formula	symmetry	system	method	remark	result	lab value
Li2CoMnO4	I-4m2	-	WC	-	DOS within ~0.2 eV of EF 0.220 states/eV per atom; spin polarisation of the electronic states near the Fermi level 19.03 %; max. atomic spin moment ms 2.962 μB	-
IrPdNi₂Si₄ (iridium palladium nickel silicide)	Pm	-2% (010) biaxial strain	GGA-PBEsol	-	DOS within ~0.2 eV of EF 0.287 states/eV per atom; elastic strain energy 6.798 meV/atom; mean in-plane normal stress in the tension-positive convention -4.228 GPa	-
Ag₄CoNi₃O₈ (silver cobalt nickel oxide)	C2/m	-	PBE+U	-	net magnetization 0.06 μB/atom	-
Pt-Hg compound PtHg₂	Fm-3m	-	PET-OMat-S (machine-learned potential)	without LO-TO splitting	highest phonon wavenumber at q = 0 (without LO–TO splitting) 108 cm^-1	-
KLiTa₂O₆ (potassium lithium tantalum oxide)	R32	-	GGA-PBE	doubtful: it includes the strain energy of another functional's geometry	formation energy -2.59 eV atom⁻¹	-
Hg₂ZnTe₃ (mercury zinc telluride)	Imm2	+1.5% (010) biaxial strain	r²SCAN	-	lowest ω_opt(Γ) (< 0 if imaginary) 21.32 cm^-1	-
KLaTi₂O₆ (potassium lanthanum titanium oxide)	I-42m	under uniaxial strain of -1% in the [001] direction	PBEsol+U	-	elastic strain energy 1.027 meV/atom; axial stress under uniaxial loading (tensile positive) -2.821 GPa	-
Au	Im-3m	-	GGA-PBE	-	calculated density 17.93 g/cc; ⟨dNN⟩ 2.872 angstrom; lattice parameter a 3.317 angstrom; mean bond length between the Au site and its 8 nearest neighbours 2.872 angstrom	Au (native gold, Fm-3m): density = 19.3 g/cm³
InAlO₃ (indium aluminum oxide)	R3c	-	MACE-MPA-0+D3(BJ) (machine-learned potential)	-	average volume per atom 10.3 Å³ per atom	-
Zr₂PtNiGe₂ (zirconium platinum nickel germanide)	P-4m2	constrained to the Ti₂PtNiGe₂ lattice	GGA-PBEsol	-	harmonic mean of the directional hole effective masses 0.485 m_e	-
ThCr₂Si₂ (thorium chromium silicide)	I4/mmm	+3% (001) biaxial strain, out-of-plane dimension fixed	GGA-PBEsol	-	DOS within ~0.2 eV of EF 0.656 states/eV per atom; max. atomic spin moment ms 2.298 μB; elastic strain energy 23.75 meV/atom; mean in-plane normal stress in the tension-positive convention 7.533 GPa	ThCr2Si2 (I4/mmm): ordered moment = 1.2 μB (for Cr, give or take 0.15, at 1.5 K, by neutron diffraction, on a powder)
GaIn₂BN₄	Cm	P = 2 GPa	LDA	-	calculated smallest direct gap 0.419 eV	-
BiSbTe3	-	sheet, +1.5% biaxial strain in its plane	GGA-PBEsol	-	harmonic mean of the directional hole effective masses 0.578 m_e	-
TlSbO₃	R-3	-	HSE06@PBE	-	calculated smallest direct gap 3.267 eV	-
Si2GeSn	P3m1	+1.6% uniaxial strain along [11-20], other dimensions held	PET-MAD-S 1.6 (machine-learned potential)	-	elastic strain energy 2.084 meV/atom; axial stress under uniaxial loading (tensile positive) 1.756 GPa	-
Cd5Pb3Te8	Cm	-	PET-MAD-S 1.6 (machine-learned potential)	-	Voigt–Reuss–Hill shear modulus 9.23 GPa; Hill Young's modulus EH 24.71 GPa; Voigt-Reuss-Hill Poisson ratio ν_VRH 0.339; polycrystalline P-wave velocity 2.440 km/s; polycrystalline shear wave velocity 1.205 km/s; Debye characteristic temperature from elastic data 122.0 K	-